Relaxed structures from a DFT study of Co on Al's site in AlSb (F-43m)

They can include metastable forms and reference structures, such as a clean host or a free molecule. Learned potentials proposed many of the starting structures, and made any amorphous part.

A periodic cell (Al63CoSb64, charge -1, atomic moments summing to 2.4 μB), relaxed in r2SCAN+rVV10:
128
Lattice="-12.3163 0 12.3163 0 12.3163 12.3163 -12.3163 12.3163 0" pbc="T T T"
Al -3.075 6.149 3.077
Sb -4.623 4.622 4.625
Sb -7.701 7.707 4.614
Sb -10.784 10.779 4.602
Sb -13.857 13.859 4.604
Al -9.247 9.247 6.149
Al -12.32 12.315 6.142
Al -6.158 0.006 6.157
Al -9.245 3.081 6.164
Al -6.158 6.17 6.159
Al -15.386 15.395 6.153
Sb -7.69 4.62 7.696
Sb -10.774 7.693 7.691
Sb -4.614 7.707 7.702
Sb -13.853 10.773 7.692
Sb -7.694 10.775 7.692
Sb -16.928 13.859 7.697
Sb -10.78 13.851 7.691
Sb -13.855 16.943 7.7
Al -9.242 6.147 9.24
Al -12.319 9.227 9.233
Al -6.15 9.248 9.246
Al -15.394 12.309 9.236
Al -9.237 12.312 9.233
Al -18.473 15.392 9.244
Al -12.31 15.399 9.233
Al -6.151 15.389 9.238
Al -15.386 18.488 9.246
Sb -10.778 4.604 10.776
Sb -13.856 7.687 10.776
Sb -7.695 7.694 10.771
Sb -16.936 10.775 10.781
Sb -10.777 10.768 10.774
Sb -4.604 10.78 10.783
Sb -7.696 13.849 10.778
Sb -20.025 13.859 10.775
Sb -13.852 13.857 10.772
Sb -16.93 16.941 10.777
Sb -10.775 16.944 10.776
Sb -13.852 20.033 10.78
Al -12.318 6.139 12.316
Al -15.397 9.227 12.316
Al -9.235 9.227 12.317
Al -18.489 12.315 12.313
Al -12.315 12.312 12.317
Al -6.144 12.316 12.319
Al -21.583 15.365 12.341
Al -15.394 15.395 12.318
Al -9.235 15.397 12.312
Al -18.478 18.47 12.32
Al -12.316 18.489 12.316
Al -15.376 21.574 12.349
Co -12.315 24.611 12.318
Sb -23.155 13.793 13.792
Sb -20.021 16.924 13.848
Sb -13.808 23.146 13.804
Sb -13.858 4.604 13.856
Sb -16.939 7.693 13.86
Sb -10.778 7.688 13.855
Sb -20.029 10.78 13.852
Sb -13.856 10.768 13.857
Sb -7.697 10.776 13.851
Sb -16.936 13.85 13.852
Sb -10.775 13.859 13.858
Sb -4.608 13.86 13.858
Sb -13.855 16.942 13.855
Sb -7.701 16.943 13.856
Sb -16.941 20.012 13.857
Sb -10.781 20.033 13.852
Al -18.481 9.249 15.388
Al -12.314 9.229 15.399
Al -21.585 12.343 15.365
Al -15.395 12.314 15.398
Al -9.236 12.312 15.398
Al -24.606 15.365 15.363
Al -18.482 15.387 15.393
Al -12.319 15.398 15.398
Al -6.155 15.396 15.389
Al -21.554 18.462 15.395
Al -15.403 18.473 15.399
Al -9.247 18.489 15.387
Al -18.475 21.552 15.399
Al -12.35 21.577 15.371
Al -15.373 24.611 15.371
Sb -13.859 7.695 16.941
Sb -16.935 10.777 16.941
Sb -10.78 10.776 16.94
Sb -20.022 13.844 16.926
Sb -13.851 13.852 16.94
Sb -7.701 13.864 16.935
Sb -23.101 16.924 16.927
Sb -16.937 16.922 16.935
Sb -10.777 16.944 16.933
Sb -20.017 20.008 16.932
Sb -13.86 20.017 16.93
Sb -16.935 23.101 16.932
Al -15.385 9.248 18.485
Al -18.474 12.325 18.475
Al -12.313 12.316 18.491
Al -21.553 15.389 18.465
Al -15.396 15.389 18.483
Al -24.626 18.471 18.471
Al -18.476 18.465 18.473
Al -12.327 18.474 18.474
Al -21.548 21.552 18.476
Al -15.402 21.55 18.471
Sb -13.85 10.78 20.032
Sb -16.926 13.844 20.023
Sb -10.775 13.861 20.028
Sb -20.014 16.923 20.013
Sb -13.849 16.925 20.02
Sb -23.09 20.013 20.01
Sb -16.935 20.005 20.014
Sb -20.015 23.102 20.016
Al -21.546 18.476 21.548
Al -18.474 21.553 21.548
Al -15.364 12.343 21.586
Al -12.345 15.364 21.585
Al -15.398 18.46 21.552
Al -24.598 21.574 21.574
Al -21.577 24.611 21.577
Sb -16.93 16.925 23.101
Sb -20.014 20.021 23.093
Sb -23.144 23.147 23.143
Sb -13.793 13.791 23.158
Al -15.367 15.364 24.606
Al -18.474 18.473 24.625
Al -21.577 21.578 24.602

A periodic cell (Al63CoSb64, charge -2, atomic moments summing to 1.8 μB), relaxed in r2SCAN+rVV10:
128
Lattice="-12.3163 0 12.3163 0 12.3163 12.3163 -12.3163 12.3163 0" pbc="T T T"
Sb -4.617 4.615 4.616
Sb -7.704 7.701 4.613
Sb -10.782 10.774 4.596
Sb -13.859 13.852 4.595
Al -9.254 9.245 6.148
Al -12.316 12.316 6.133
Al -15.382 15.385 6.147
Al -6.159 6.161 6.157
Sb -7.699 4.614 7.699
Sb -10.775 7.686 7.698
Sb -4.614 7.702 7.702
Sb -13.854 10.777 7.689
Sb -7.697 10.768 7.695
Sb -16.937 13.861 7.694
Sb -10.778 13.853 7.69
Sb -13.858 16.941 7.697
Al -12.321 9.228 9.232
Al -15.399 12.311 9.233
Al -9.235 12.315 9.233
Al -12.311 15.399 9.233
Al -9.252 6.135 9.251
Al -6.15 9.244 9.252
Al -18.484 15.384 9.25
Al -15.379 18.492 9.252
Sb -10.78 4.583 10.783
Sb -13.854 7.685 10.778
Sb -7.699 7.686 10.774
Sb -16.942 10.777 10.78
Sb -10.777 10.769 10.775
Sb -4.598 10.773 10.781
Sb -20.037 13.851 10.773
Sb -13.859 13.86 10.773
Sb -7.691 13.852 10.777
Sb -16.935 16.941 10.774
Sb -10.779 16.946 10.778
Sb -13.853 20.047 10.779
Co -12.317 0.124 12.316
Al -12.316 6.128 12.317
Al -15.4 9.227 12.312
Al -9.234 9.228 12.319
Al -18.499 12.315 12.317
Al -12.316 12.315 12.315
Al -6.134 12.316 12.315
Al -15.399 15.399 12.321
Al -9.234 15.399 12.31
Al -18.469 18.477 12.329
Al -12.317 18.504 12.316
Al -21.58 15.352 12.368
Al -15.343 21.607 12.375
Sb -13.741 23.203 13.742
Sb -23.117 13.782 13.832
Sb -20.011 16.931 13.848
Sb -16.926 20.026 13.847
Sb -13.85 4.583 13.853
Sb -16.935 7.686 13.858
Sb -10.777 7.685 13.855
Sb -20.036 10.773 13.851
Sb -13.856 10.768 13.855
Sb -7.692 10.777 13.851
Sb -4.595 13.85 13.859
Sb -16.942 13.852 13.854
Sb -10.774 13.86 13.858
Sb -13.855 16.945 13.854
Sb -7.698 16.941 13.857
Sb -10.781 20.048 13.851
Al -12.377 21.606 15.344
Al -15.343 24.57 15.344
Al -15.381 6.136 15.381
Al -18.484 9.244 15.379
Al -12.312 9.228 15.399
Al -21.564 12.347 15.385
Al -15.398 12.315 15.397
Al -9.234 12.311 15.398
Al -24.581 15.352 15.369
Al -18.479 15.394 15.403
Al -12.322 15.399 15.399
Al -6.147 15.385 15.38
Al -21.547 18.461 15.401
Al -15.398 18.486 15.398
Al -9.255 18.492 15.377
Al -18.465 21.552 15.397
Sb -13.857 7.687 16.934
Sb -16.935 10.767 16.935
Sb -10.78 10.777 16.941
Sb -20.004 13.845 16.943
Sb -13.854 13.851 16.941
Sb -7.695 13.861 16.934
Sb -23.099 16.93 16.937
Sb -16.929 16.937 16.933
Sb -10.775 16.941 16.934
Sb -20.014 20.02 16.933
Sb -13.847 20.024 16.927
Sb -16.928 23.103 16.928
Al -15.38 9.244 18.483
Al -18.473 12.318 18.474
Al -12.317 12.315 18.499
Al -21.544 15.395 18.469
Al -15.4 15.393 18.482
Al -9.25 15.384 18.483
Al -24.619 18.477 18.48
Al -18.472 18.476 18.476
Al -12.33 18.475 18.47
Al -15.398 21.549 18.465
Al -21.551 21.551 18.484
Al -18.475 24.626 18.474
Sb -13.851 10.773 20.036
Sb -16.941 13.843 20.007
Sb -10.772 13.85 20.036
Sb -20.015 16.938 20.019
Sb -13.846 16.928 20.014
Sb -23.101 20.026 20.023
Sb -16.928 20.016 20.019
Sb -20.019 23.103 20.021
Al -18.466 15.393 21.547
Al -15.383 12.346 21.566
Al -12.362 15.351 21.581
Al -21.55 18.487 21.551
Al -15.397 18.457 21.551
Al -18.482 21.549 21.551
Al -24.573 21.607 21.606
Al -21.605 24.569 21.606
Sb -13.831 13.787 23.117
Sb -16.934 16.928 23.102
Sb -20.021 20.024 23.102
Sb -23.207 23.203 23.209
Al -15.367 15.352 24.585
Al -18.478 18.475 24.619
Al -21.605 21.605 24.572

A periodic cell (Al26CoSb27, charge +2), relaxed in HSE06:
54
Lattice="9.2372 0 -9.2372 0 9.2372 -9.2372 9.2372 9.2372 0" pbc="T T T"
Sb 10.598 10.622 -17.111
Sb 16.952 17.021 -16.96
Sb 13.838 13.827 -16.944
Sb 10.771 7.71 -13.851
Sb 13.845 10.772 -13.866
Sb 10.767 13.827 -13.874
Sb 16.92 13.826 -13.86
Sb 13.846 16.875 -13.866
Sb 7.695 10.77 -13.83
Al 6.168 6.142 -12.303
Al 9.233 9.229 -12.3
Al 12.298 12.296 -12.324
Sb 10.771 4.632 -10.784
Sb 7.692 7.69 -10.78
Sb 13.842 7.708 -10.787
Sb 4.639 10.769 -10.777
Sb 10.768 10.774 -10.779
Sb 13.849 13.825 -10.79
Sb 7.7 13.853 -10.775
Sb 10.745 17.023 -10.762
Sb 17.08 10.644 -10.634
Al 12.29 9.225 -9.251
Co 9.215 18.32 -9.257
Al 6.169 3.064 -9.187
Al 3.08 6.167 -9.199
Al 9.229 6.164 -9.245
Al 6.168 9.228 -9.239
Al 9.226 12.301 -9.246
Sb 7.691 4.633 -7.701
Sb 4.618 7.711 -7.7
Sb 10.766 7.689 -7.709
Sb 7.691 10.773 -7.707
Sb 13.818 10.768 -7.712
Sb 10.758 13.846 -7.715
Al 3.075 3.104 -6.164
Al 9.181 3.053 -6.188
Al 12.287 6.138 -6.188
Al 0.035 6.165 -6.152
Al 6.137 6.166 -6.152
Al 3.038 9.233 -6.194
Al 9.224 9.226 -6.187
Al 6.151 12.297 -6.175
Al 6.112 0.074 -6.123
Sb 10.763 10.769 -4.66
Sb 4.612 4.619 -4.623
Sb 7.687 7.707 -4.635
Al 3.111 0.073 -3.126
Al 0.047 3.064 -3.071
Al 6.151 3.105 -3.083
Al 3.085 6.166 -3.096
Al 9.193 6.166 -3.098
Al 6.174 9.232 -3.065
Al 3.046 3.054 -0.058
Al 6.143 6.167 -0.046

A periodic cell (Al26CoSb27, charge +1, net moment 3 μB), relaxed in HSE06:
54
Lattice="9.2372 0 -9.2372 0 9.2372 -9.2372 9.2372 9.2372 0" pbc="T T T"
Sb 10.747 10.69 -16.962
Sb 13.844 13.842 -16.943
Sb 16.912 16.949 -16.949
Al 9.246 6.184 -15.397
Al 12.314 9.249 -15.398
Al 9.25 12.28 -15.416
Sb 10.782 7.699 -13.851
Sb 13.846 10.787 -13.864
Sb 10.766 13.844 -13.864
Sb 16.927 13.841 -13.862
Sb 13.849 16.908 -13.862
Sb 7.697 10.777 -13.849
Al 6.164 6.154 -12.309
Al 9.231 9.229 -12.316
Al 12.298 12.312 -12.318
Sb 10.769 4.585 -10.775
Sb 7.7 7.688 -10.774
Sb 13.829 7.694 -10.795
Sb 16.928 10.689 -10.786
Sb 4.624 10.774 -10.777
Sb 10.76 10.777 -10.779
Sb 13.85 13.841 -10.784
Sb 7.69 13.867 -10.783
Sb 10.76 16.95 -10.8
Al 15.376 6.173 -9.261
Al 9.229 6.132 -9.246
Al 3.074 6.185 -9.22
Al 6.159 9.229 -9.243
Al 12.294 9.228 -9.25
Al 3.057 12.28 -9.231
Al 9.226 12.327 -9.247
Al 15.402 12.285 -9.227
Co 9.228 18.444 -9.243
Sb 7.701 4.586 -7.702
Sb 4.625 7.7 -7.691
Sb 10.759 7.683 -7.714
Sb 7.694 10.776 -7.713
Sb 13.829 10.768 -7.709
Sb 10.762 13.868 -7.709
Al 6.143 0.035 -6.151
Al 6.154 6.137 -6.172
Al 12.299 6.151 -6.175
Al 9.224 9.228 -6.178
Al 6.156 12.312 -6.175
Al 12.302 12.329 -6.171
Sb 4.608 4.61 -4.628
Sb 7.678 7.694 -4.644
Sb 10.764 10.77 -4.644
Al 3.084 0.035 -3.095
Al 6.154 3.09 -3.082
Al 3.063 6.138 -3.083
Al 9.215 6.172 -3.1
Al 6.129 9.23 -3.107
Al 9.238 12.285 -3.073

A periodic cell (Al26CoSb27, charge -1, net moment 3 μB), relaxed in HSE06:
54
Lattice="9.2372 0 -9.2372 0 9.2372 -9.2372 9.2372 9.2372 0" pbc="T T T"
Al 12.295 12.293 -18.449
Al 15.402 15.407 -18.442
Sb 10.73 10.736 -16.982
Sb 16.954 16.959 -16.954
Sb 13.847 13.85 -16.938
Al 12.295 9.274 -15.417
Al 9.264 12.293 -15.417
Al 15.388 12.32 -15.388
Al 12.319 15.39 -15.392
Al 18.444 15.408 -15.401
Al 15.408 18.458 -15.406
Sb 10.78 7.7 -13.867
Sb 7.696 10.784 -13.86
Sb 13.853 10.773 -13.857
Sb 10.773 13.85 -13.864
Sb 13.855 16.94 -13.856
Sb 16.937 13.851 -13.848
Al 12.314 6.167 -12.31
Al 9.24 9.236 -12.324
Al 15.412 9.275 -12.297
Al 6.166 12.323 -12.309
Al 12.322 12.32 -12.322
Al 18.45 12.296 -12.296
Al 9.271 15.407 -12.308
Al 15.394 15.392 -12.318
Al 12.306 18.458 -12.302
Sb 10.779 4.613 -10.778
Sb 7.699 7.7 -10.775
Sb 13.867 7.702 -10.776
Sb 4.617 10.783 -10.777
Sb 10.777 10.782 -10.777
Sb 7.7 13.876 -10.774
Sb 13.864 13.852 -10.774
Sb 10.759 16.959 -10.756
Sb 16.976 10.742 -10.735
Al 15.414 12.295 -9.26
Al 12.31 15.408 -9.265
Al 9.237 6.147 -9.235
Al 6.152 9.236 -9.233
Al 12.324 9.238 -9.237
Al 9.24 12.329 -9.235
Co 9.232 18.436 -9.242
Sb 7.694 4.611 -7.693
Sb 4.608 7.7 -7.694
Sb 10.777 7.701 -7.697
Sb 7.699 10.783 -7.696
Sb 13.86 10.783 -7.692
Sb 10.778 13.877 -7.695
Al 3.074 3.086 -6.16
Al 6.165 6.168 -6.159
Al 9.236 9.237 -6.149
Sb 4.62 4.628 -4.617
Sb 7.698 7.702 -4.603
Sb 10.78 10.783 -4.612

A periodic cell (Al26CoSb27, charge -2, net moment 2 μB), relaxed in HSE06:
54
Lattice="9.2372 0 -9.2372 0 9.2372 -9.2372 9.2372 9.2372 0" pbc="T T T"
Al 12.301 12.286 -18.425
Al 15.433 15.434 -18.409
Sb 17.017 17.024 -17.026
Sb 10.763 10.739 -16.948
Sb 13.858 13.858 -16.943
Al 12.301 9.269 -15.409
Al 9.287 12.285 -15.41
Al 15.384 12.317 -15.386
Al 12.322 15.381 -15.389
Al 18.405 15.435 -15.438
Al 15.431 18.411 -15.434
Sb 10.773 7.687 -13.875
Sb 7.687 10.777 -13.873
Sb 13.855 10.761 -13.855
Sb 10.768 13.858 -13.854
Sb 16.942 13.855 -13.857
Sb 13.857 16.938 -13.855
Al 12.307 6.161 -12.306
Al 9.238 9.235 -12.334
Al 15.414 9.277 -12.296
Al 6.169 12.316 -12.304
Al 12.324 12.318 -12.326
Al 18.417 12.276 -12.293
Al 9.303 15.434 -12.276
Al 15.39 15.381 -12.322
Al 12.279 18.411 -12.28
Sb 10.778 4.588 -10.781
Sb 7.7 7.696 -10.774
Sb 13.873 7.691 -10.775
Sb 4.602 10.776 -10.785
Sb 10.774 10.776 -10.774
Sb 7.697 13.888 -10.776
Sb 13.854 13.855 -10.769
Sb 16.972 10.709 -10.739
Sb 10.688 17.023 -10.693
Al 15.419 12.276 -9.294
Al 12.274 15.434 -9.305
Co 9.259 0.097 -9.217
Al 9.236 6.128 -9.236
Al 6.141 9.234 -9.235
Al 12.334 9.235 -9.236
Al 9.237 12.34 -9.236
Sb 7.692 4.588 -7.695
Sb 4.598 7.687 -7.7
Sb 10.774 7.694 -7.7
Sb 7.7 10.777 -7.699
Sb 13.873 10.78 -7.689
Sb 10.777 13.888 -7.696
Al 6.169 6.162 -6.166
Al 12.305 12.316 -6.167
Al 9.237 9.234 -6.14
Sb 4.619 4.619 -4.619
Sb 7.699 7.691 -4.597
Sb 10.784 10.778 -4.6

A periodic cell (Al26CoSb27, charge -4), relaxed in HSE06:
54
Lattice="9.2372 0 -9.2372 0 9.2372 -9.2372 9.2372 9.2372 0" pbc="T T T"
Al 12.228 12.218 -18.392
Al 15.452 15.454 -18.367
Sb 10.575 10.577 -17.135
Sb 17.055 17.104 -17.074
Sb 13.824 13.827 -16.974
Al 12.222 9.328 -15.491
Al 9.317 12.216 -15.481
Al 18.353 15.457 -15.471
Al 15.352 12.321 -15.375
Al 12.309 15.334 -15.4
Al 15.421 18.374 -15.437
Sb 10.759 7.693 -13.906
Sb 13.841 10.725 -13.87
Sb 7.673 10.777 -13.885
Sb 10.736 13.827 -13.886
Sb 13.845 16.898 -13.863
Sb 16.947 13.838 -13.849
Al 9.232 9.232 -12.35
Al 12.336 12.322 -12.361
Al 12.297 6.188 -12.307
Al 18.375 12.231 -12.257
Al 6.174 12.328 -12.298
Al 15.386 15.347 -12.326
Al 9.343 15.454 -12.257
Al 12.27 18.375 -12.287
Al 15.465 9.33 -12.246
Sb 10.777 4.579 -10.795
Sb 7.692 7.686 -10.783
Sb 13.893 7.697 -10.772
Sb 4.587 10.777 -10.799
Sb 10.776 10.784 -10.788
Sb 13.862 13.838 -10.764
Sb 7.698 13.917 -10.774
Sb 10.633 17.105 -10.653
Sb 17.097 10.601 -10.612
Al 12.241 15.456 -9.359
Al 15.454 12.234 -9.336
Co 9.212 18.418 -9.258
Al 9.231 6.108 -9.243
Al 6.125 9.233 -9.243
Al 12.338 9.233 -9.241
Al 9.233 12.351 -9.242
Sb 7.681 4.579 -7.696
Sb 4.57 7.692 -7.716
Sb 10.771 7.684 -7.702
Sb 7.687 10.784 -7.698
Sb 13.873 10.783 -7.687
Sb 10.767 13.917 -7.707
Al 6.168 6.188 -6.175
Al 12.294 12.332 -6.181
Al 9.233 9.233 -6.135
Sb 4.616 4.636 -4.621
Sb 7.702 7.697 -4.579
Sb 10.787 10.783 -4.601

A periodic cell (Al26CoSb27, charge -4, net moment 2 μB), relaxed in HSE06:
54
Lattice="9.2372 0 -9.2372 0 9.2372 -9.2372 9.2372 9.2372 0" pbc="T T T"
Al 12.287 12.271 -18.43
Al 15.423 15.417 -18.424
Sb 10.753 10.72 -16.957
Sb 13.847 13.856 -16.955
Sb 17.013 17.007 -17.031
Al 12.299 9.244 -15.411
Al 9.281 12.271 -15.424
Al 15.374 12.296 -15.393
Al 12.311 15.37 -15.4
Al 18.406 15.415 -15.442
Al 15.427 18.405 -15.446
Sb 10.766 7.689 -13.877
Sb 7.686 10.769 -13.876
Sb 13.843 10.771 -13.867
Sb 10.757 13.856 -13.863
Sb 16.935 13.859 -13.867
Sb 13.846 16.942 -13.863
Al 9.238 9.213 -12.332
Al 15.393 9.249 -12.319
Al 6.165 12.302 -12.311
Al 12.318 12.296 -12.335
Al 18.405 12.269 -12.306
Al 9.29 15.419 -12.285
Al 15.383 15.369 -12.327
Al 12.266 18.407 -12.282
Sb 10.763 4.594 -10.786
Sb 7.689 7.702 -10.784
Sb 13.86 7.691 -10.785
Sb 16.941 10.715 -10.77
Sb 4.601 10.771 -10.787
Sb 10.769 10.785 -10.786
Sb 7.696 13.878 -10.779
Sb 13.842 13.861 -10.774
Sb 10.68 17.01 -10.694
Al 12.317 9.215 -9.255
Al 15.405 12.27 -9.306
Al 12.269 15.416 -9.301
Co 9.227 0.11 -9.239
Al 9.226 6.124 -9.247
Al 6.141 9.214 -9.233
Al 9.231 12.304 -9.243
Sb 7.688 4.593 -7.711
Sb 4.598 7.689 -7.704
Sb 10.766 7.7 -7.709
Sb 7.689 10.786 -7.703
Sb 13.859 10.772 -7.706
Sb 10.766 13.878 -7.706
Al 6.159 6.138 -6.172
Al 9.22 9.215 -6.157
Al 12.297 12.298 -6.177
Sb 4.611 4.614 -4.626
Sb 7.692 7.691 -4.613
Sb 10.769 10.772 -4.614
Al 3.063 6.137 -3.08

A periodic cell (Al26CoSb27, charge +2, net moment 2 μB), relaxed in HSE06:
54
Lattice="9.2372 0 -9.2372 0 9.2372 -9.2372 9.2372 9.2372 0" pbc="T T T"
Al 12.301 12.294 -18.46
Sb 10.76 10.693 -16.948
Sb 13.855 13.841 -16.94
Sb 16.924 16.96 -16.938
Al 9.253 6.198 -15.393
Al 12.324 9.265 -15.388
Al 9.257 12.294 -15.409
Sb 13.856 10.788 -13.855
Sb 10.77 13.843 -13.855
Sb 16.944 13.841 -13.852
Sb 13.858 16.913 -13.853
Sb 10.784 7.702 -13.842
Sb 7.701 10.78 -13.843
Al 6.169 6.159 -12.305
Al 12.307 6.158 -12.311
Al 15.376 9.245 -12.335
Al 9.234 9.25 -12.307
Al 12.308 12.331 -12.308
Sb 10.777 4.59 -10.766
Sb 7.703 7.683 -10.771
Sb 13.839 7.693 -10.782
Sb 16.936 10.691 -10.78
Sb 4.631 10.778 -10.772
Sb 10.771 10.777 -10.77
Sb 13.859 13.841 -10.767
Sb 7.701 13.871 -10.773
Sb 10.771 16.96 -10.79
Al 6.175 3.056 -9.218
Al 3.078 6.199 -9.214
Al 9.238 6.152 -9.237
Al 15.391 6.19 -9.247
Al 6.168 9.25 -9.239
Al 12.305 9.246 -9.236
Al 9.235 12.342 -9.238
Co 9.238 18.461 -9.235
Sb 7.709 4.59 -7.695
Sb 4.633 7.703 -7.688
Sb 10.774 7.678 -7.7
Sb 7.704 10.777 -7.702
Sb 13.838 10.771 -7.695
Sb 10.77 13.871 -7.701
Al 3.073 3.107 -6.164
Al 6.164 6.157 -6.166
Al 12.312 6.158 -6.162
Al 9.238 9.245 -6.168
Al 6.167 12.331 -6.165
Al 6.15 0.039 -6.142
Sb 4.618 4.615 -4.618
Sb 7.691 7.694 -4.634
Sb 10.779 10.772 -4.636
Al 3.094 0.04 -3.088
Al 0.013 3.057 -3.064
Al 6.165 3.107 -3.072
Al 9.229 6.189 -3.085

A periodic cell (Al26CoSb27), relaxed in HSE06:
54
Lattice="9.2372 0 -9.2372 0 9.2372 -9.2372 9.2372 9.2372 0" pbc="T T T"
Sb 17.083 17.102 -17.087
Sb 10.804 10.578 -16.898
Sb 13.871 13.885 -16.947
Al 9.246 6.231 -15.432
Al 9.288 12.262 -15.4
Al 15.405 12.346 -15.404
Al 12.321 15.399 -15.391
Sb 13.856 10.832 -13.855
Sb 16.949 13.882 -13.866
Sb 13.858 16.955 -13.853
Sb 10.795 7.686 -13.824
Sb 7.718 10.778 -13.838
Sb 10.767 13.887 -13.839
Al 6.158 6.16 -12.315
Al 9.248 9.226 -12.297
Al 6.168 12.32 -12.306
Al 12.308 12.346 -12.304
Sb 10.76 4.54 -10.759
Sb 7.71 7.679 -10.764
Sb 13.818 7.679 -10.797
Sb 16.906 10.552 -10.813
Sb 4.635 10.777 -10.756
Sb 10.774 10.795 -10.772
Sb 7.696 13.882 -10.78
Sb 13.847 13.88 -10.758
Sb 10.623 17.101 -10.629
Al 15.414 12.249 -9.273
Co 9.239 0.218 -9.236
Al 9.238 6.11 -9.236
Al 3.04 6.231 -9.223
Al 15.432 6.23 -9.246
Al 6.176 9.225 -9.226
Al 12.297 9.223 -9.248
Al 3.067 12.258 -9.189
Al 9.235 12.341 -9.238
Sb 7.716 4.54 -7.711
Sb 4.651 7.685 -7.677
Sb 10.766 7.677 -7.707
Sb 7.701 10.794 -7.7
Sb 13.837 10.773 -7.714
Sb 10.777 13.878 -7.695
Al 6.196 0.045 -6.191
Al 6.177 6.095 -6.18
Al 9.225 9.223 -6.176
Al 12.306 12.319 -6.167
Al 3.154 9.207 -6.082
Sb 7.677 7.679 -4.654
Sb 4.617 4.597 -4.619
Sb 10.759 10.773 -4.636
Al 6.075 9.195 -3.161
Al 3.054 6.095 -3.061
Al 9.197 12.253 -3.066
Al 3.045 0.044 -3.041
Al 9.233 6.229 -3.044

A periodic cell (Al26CoSb27, net moment 2 μB), relaxed in HSE06:
54
Lattice="9.2372 0 -9.2372 0 9.2372 -9.2372 9.2372 9.2372 0" pbc="T T T"
Al 12.298 12.303 -18.44
Sb 10.744 10.726 -16.965
Sb 16.958 16.931 -16.955
Sb 13.849 13.859 -16.934
Al 9.233 6.173 -15.392
Al 12.306 9.271 -15.404
Al 9.274 12.304 -15.412
Al 15.389 12.326 -15.39
Sb 10.791 7.698 -13.857
Sb 13.854 10.778 -13.857
Sb 10.778 13.86 -13.861
Sb 13.856 16.956 -13.855
Sb 7.718 10.78 -13.849
Sb 16.932 13.859 -13.85
Al 6.159 6.176 -12.313
Al 9.25 9.23 -12.312
Al 15.402 9.27 -12.31
Al 6.165 12.318 -12.31
Al 12.322 12.326 -12.321
Al 18.441 12.306 -12.299
Sb 10.778 4.597 -10.777
Sb 7.708 7.697 -10.767
Sb 13.859 7.698 -10.789
Sb 4.625 10.779 -10.756
Sb 10.779 10.785 -10.777
Sb 7.698 13.864 -10.776
Sb 13.862 13.859 -10.777
Sb 10.755 16.931 -10.754
Sb 16.964 10.728 -10.749
Al 15.413 12.304 -9.266
Al 9.237 6.136 -9.236
Al 3.08 6.174 -9.238
Al 15.395 6.173 -9.231
Al 6.161 9.229 -9.224
Al 12.314 9.229 -9.248
Al 9.238 12.326 -9.236
Co 9.234 18.464 -9.24
Sb 7.698 4.597 -7.695
Sb 4.617 7.699 -7.682
Sb 10.767 7.696 -7.706
Sb 7.696 10.785 -7.695
Sb 13.852 10.777 -7.715
Sb 10.778 13.861 -7.694
Al 6.183 0.037 -6.178
Al 6.161 6.15 -6.158
Al 12.316 6.175 -6.159
Al 9.225 9.229 -6.16
Al 12.312 12.315 -6.161
Sb 4.619 4.607 -4.617
Sb 7.685 7.698 -4.614
Sb 10.758 10.777 -4.622
Al 3.058 0.037 -3.055
Al 3.078 6.15 -3.076
Al 9.245 6.173 -3.08

A periodic cell (Al26CoSb27, charge +2), relaxed in DD-RSH-CAM:
54
Lattice="9.2372 0 -9.2372 0 9.2372 -9.2372 9.2372 9.2372 0" pbc="T T T"
Sb 10.722 10.652 -16.981
Sb 13.81 13.8 -16.94
Sb 16.848 16.937 -16.889
Al 9.223 6.189 -15.385
Al 12.304 9.27 -15.403
Al 9.244 12.281 -15.43
Sb 10.772 7.695 -13.852
Sb 13.842 10.792 -13.856
Sb 10.759 13.835 -13.861
Sb 13.84 16.89 -13.852
Sb 7.69 10.779 -13.84
Sb 16.921 13.803 -13.832
Al 6.16 6.149 -12.306
Al 9.226 9.24 -12.318
Al 12.306 12.332 -12.313
Sb 10.772 17 -10.857
Sb 10.773 4.6 -10.783
Sb 7.693 7.68 -10.784
Sb 13.84 7.691 -10.786
Sb 16.991 10.616 -10.766
Sb 4.638 10.776 -10.787
Sb 10.767 10.771 -10.786
Sb 13.856 13.83 -10.756
Sb 7.7 13.878 -10.761
Al 6.161 9.235 -9.253
Al 6.203 3.031 -9.213
Al 3.057 6.217 -9.221
Al 9.232 6.156 -9.249
Al 15.363 6.171 -9.236
Al 12.301 9.24 -9.25
Al 9.233 12.325 -9.25
Co 9.22 18.304 -9.228
Sb 7.708 4.601 -7.703
Sb 4.622 7.71 -7.697
Sb 10.772 7.681 -7.713
Sb 7.698 10.765 -7.717
Sb 13.832 10.762 -7.705
Sb 10.739 13.886 -7.718
Al 3.071 3.129 -6.201
Al 6.141 6.153 -6.174
Al 12.295 6.151 -6.175
Al 9.237 9.236 -6.183
Al 6.16 12.311 -6.181
Al 6.113 0.05 -6.115
Sb 7.678 7.696 -4.662
Sb 10.789 10.783 -4.678
Sb 4.612 4.607 -4.627
Al 3.111 0.072 -3.131
Al 0.032 3.032 -3.064
Al 6.169 3.12 -3.073
Al 3.074 6.162 -3.089
Al 9.206 6.189 -3.107
Al 6.141 9.244 -3.105
Al 3.034 3.029 -0.015
